Calculated properties

Ca2TiVO6 in P4/mmm (at 6 GPa) was studied in PBEsol (remark: doubtful), where its magnetic moment equals 0.04 μB/atom.
Within HSE06, hexagonal PbMnS$_3$ in No. 186 is found to have a magnetic moment of 0.60 μB/atom.
orthorhombic Na$_2$FeO$_3$ in No. 36 (+1% biaxial strain in (001), no Poisson relaxation) was studied in PBEsol, where its magnetic moment equals 0.00 μB/atom.
Within LDA+U, PbMnI4 in No. 166 ((0001) plane strained biaxially by -0.5%) is found to have a magnetic moment of 0.83 μB/atom.
As measured, unstrained Ni0.75Pd0.25 (alloy, Fm-3m) has a saturation moment per atom of 0.59 μB. Within PBEsol, orthorhombic PdNi$_3$ in No. 65 (-1.2% (100) biaxial strain) is found to have a magnetic moment of 0.56 μB/atom.
Within revPBE, monoclinic Cr$_2$F$_5$ in No. 15 is found to have a magnetic moment of 1.00 μB/atom.
Within PBEsol, tetragonal V$_2$O$_2$Se in No. 109 (at p = 1.5 GPa) is found to have a magnetic moment of 0.46 μB/atom.
monoclinic Fe$_3$Pt$_2$Ni$_5$ in No. 12 (+4.5% biaxial strain in (001), no Poisson relaxation) was studied in PBE, where its magnetic moment equals 1.26 μB/atom.
Within r2SCAN, tetragonal Fe$_3$Co$_2$Ni$_7$ in No. 115 (+2.4% (001) biaxial strain) is found to have a magnetic moment of 1.41 μB/atom.
cubic Be$_{15}$Ta$_6$Ni$_8$ in No. 225 was studied in PBE, where its magnetic moment equals 0.00 μB/atom.
cubic AuInFe$_4$Se$_8$ in No. 216 was studied in PBEsol, where its magnetic moment equals 0.28 μB/atom.
Within PBE, Ir in Im-3m (remark: doubtful) is found to have a magnetic moment of 0.48 μB/atom.